In2B2PSb3 (P3m1, No. 156) by GGA-PBEsol → DOS near EF (about ±0.2 eV) 0.193 states/eV per atom
ordered Ta0.5Nb0.5SeTe (P-6m2, No. 187) by LDA → DOS near EF (about ±0.2 eV) 1.061 states/eV per atom
ordered HgS0.5Se0.5 (P3m1, No. 156) by GGA-PBEsol → K0 55 GPa
Ti3PtS8 (R-3m, No. 166) by GGA-PBE → volumetric mass density 4.147 g cm⁻³, avg. NN distance rNN 2.426 Å, cell length a 6.934 Å, c-axis lattice parameter 17.17 Å, average Ti-site bond length (6 nearest neighbors) 2.440 Å
alpha-zirconium (P63/mmc, No. 194) by RPBE → DOS near EF (about ±0.2 eV) 1.012 states/eV per atom, mean magnitude of the group velocity on the Fermi surface 3.311 10⁵ m/s
ordered GaSe0.5S0.5 (P-6m2, No. 187), P-6m2 order with 0% unlike pairs by PBE+D3 (remark: doubtful: it includes the strain energy of another functional's geometry) → E − E(P-6m2 order, 33% unlike pairs) 0.077 meV/atom
TaNbO5 (Pm, No. 6), -2% uniaxial strain along [001] by LDA → mean atomic volume 13.2 Å3/atom
ordered Hf0.75Zr0.25S2 (P2/m, No. 10) by LDA (remark: doubtful: it includes the strain energy of another functional's geometry) → formation energy from the elements -1.69 eV atom⁻¹
YGa2AlN4 (P-42m, No. 111) by PET-MAD-S 1.6 (machine-learned potential) → formation energy from the elements -1.01 eV atom⁻¹
WTiCV (R3m, No. 160) by PET-MAD-S 1.6 (machine-learned potential) → mean atomic volume 13.0 Å3/atom
simple cubic silicon, at 10 GPa by GFN1-xTB (tight binding) → mean atomic volume 16.2 Å3/atom [experimental value: Si (Fd-3m) at ambient pressure: volume 20.02 Å³/atom (diffraction)]
GeBi2Se2Te2, free-standing 2D crystal by HSE06@PBE → computed band-gap energy 0.39 eV
MgZnO2 (Cmmm) by r²SCAN → cell length a 7.766 Å, length of lattice vector b 7.780 Å, c-axis lattice parameter 3.269 Å, volumetric mass density 4.092 g cm⁻³, avg. NN distance rNN 1.946 Å
ZrTi5N6 (C2/m), +2.4% uniaxial strain along [100] by GGA-PBE → DOS near EF (about ±0.4 eV) 0.426 states/eV per atom, E(ε) − E(0) 6.947 meV/atom, σ_uniaxial (tensile > 0) 9.252 GPa
ScInSi2O7 (C2, No. 5), at 6 GPa by mBJ → computed band-gap energy 6.00 eV
TiSi2O6 (C222), +2% uniaxial strain along [100] by rigid-ion Morse (force field) → E(ε) − E(0) 2.153 meV/atom, σ_uniaxial (tensile > 0) 2.240 GPa
YSc3Al4N8 (R-3m, No. 166) by PET-MAD-S 1.6+D3(BJ) (machine-learned potential) → formation energy from the elements -1.78 eV atom⁻¹
YScInN3 (P3m1), -2% uniaxial strain along [0001] by GGA-PBEsol → hole effective mass (harmonic mean over directions) 0.569 m₀, E(ε) − E(0) 4.893 meV/atom, σ_uniaxial (tensile > 0) -5.970 GPa
In3GaSbBi3 (Pmm2), -0.5% uniaxial strain along [100] by GGA-PBEsol → mean atomic volume 27.8 Å3/atom
Y2RuFeSi2 (P-4m2) by PET-OMat-S (machine-learned potential) (remark: without LO-TO splitting) → ω_max(Γ) 384 cm⁻¹
Fe5Co2PdNi2 (P4/mmm, No. 123) by PET-OMat-S (machine-learned potential) → mean atomic volume 12.0 Å3/atom
ordered Pt2Ge1.5Si1.5 (Pm, No. 6) by GGA-PBEsol → DOS near EF (about ±0.4 eV) 0.248 states/eV per atom
ordered GeS0.25Se0.75 (Pm, No. 6) by rev-vdW-DF2 (remark: doubtful) → hole effective mass (harmonic mean over directions) 0.520 m₀
LaLuY2O6 (P3m1, No. 156), -2.25% biaxial strain in the (0001) plane, other dimensions held by GGA-PBE → avg. NN distance rNN 2.261 Å, shortest Y–neighbor distance in the first coordination shell 2.181 Å, distance from yttrium to the furthest atom in its first coordination sphere 2.544 Å
In7Te10 (R32), -2.4% biaxial strain in the (11-20) plane by GGA-PBEsol → mean atomic volume 34.4 Å3/atom [experimental value: unstrained In7Te10 (R32): volume 35.52 Å³/atom (diffraction)]
ordered GaP0.25As0.75 (R3m, No. 160) by GGA-PBE → cell length a 4.021 Å, c-axis lattice parameter 39.39 Å, volumetric mass density 4.827 g cm⁻³, avg. NN distance rNN 2.446 Å, shortest As–neighbor distance in the first coordination shell 2.471 Å, distance from arsenic to the furthest atom in its first coordination sphere 2.489 Å
SrGaGeH (P3m1), -1% biaxial strain in the (10-10) plane by r²SCAN → computed band-gap energy 0.84 eV
Nd2Zn3Tl3 (Pmmm) by GGA-PBE → magnetic moment per atom 0.94 Bohr magnetons per atom
Li2BC2 (I4/mmm, No. 139) by GGA-PBEsol → DOS near EF (about ±0.2 eV) 0.264 states/eV per atom
Mn2Cu3Ni3 (P4mm, No. 99) by GGA-PBEsol → DOS near EF (about ±0.2 eV) 0.341 states/eV per atom, spin polarization around the Fermi energy 25.46 %, highest spin moment of any atom 3.347 μB
Al2Ga2SiO8 (C2/m, No. 12) by HSE06@PBE → computed direct gap Eg,dir 5.078 eV
In2Ga3AuBi6 (P3m1, No. 156) by LDA → mean atomic volume 32.4 Å3/atom